DFT results

| Crystal | Symmetry | System | Functional | Remark | Result | expt. |
|---|---|---|---|---|---|---|
| ordered Na0.5Li0.5H2N | Fdd2 | - | DFT-PBEsol | doubtful | lattice constant a 7.409 Å | - |
| Rb2CaSnCl6 | R3 | - | DFT-PBE | - | lattice constant a 7.775 Å; lattice parameter c 18.77 Å | - |
| LaRu3Si2 | P6/mmm | - | DFT-PBEsol | - | lattice constant a 5.624 Å; lattice parameter c 3.573 Å | a = 5.676, c = 3.558 Å (powder XRD at room temperature) |
| LaY2LuO6 | Pm | - | DFT-PBEsol | - | lattice constant a 5.808 Å; unit cell dimension b 3.662 Å; lattice parameter c 6.465 Å | - |
| TaSiC2 | P3m1 | - | DFT-PBEsol | - | lattice constant a 3.202 Å; lattice parameter c 21.86 Å | - |
| TiSiO4 (titanium orthosilicate) | P321 | boron substitutional on silicon, 1 out of 6 | DFT-PBEsol | - | lattice constant a 5.169 Å; lattice parameter c 9.201 Å; avg. dopant–NN distance (4 neighbors) 1.456 Å; relative change in volume per atom -5.392 % | - |
| Te | P3121 | I substituting for Te, 1 in 27 | DFT-PBE | - | lattice constant a 4.620 Å; lattice parameter c 5.834 Å; avg. dopant–NN distance (2 neighbors) 3.210 Å; relative change in volume per atom 0.855 % | - |
| ordered Sn0.5Si0.5O2 | Pc | - | DFT-r2SCAN | - | lattice constant a 5.261 Å; unit cell dimension b 7.658 Å | - |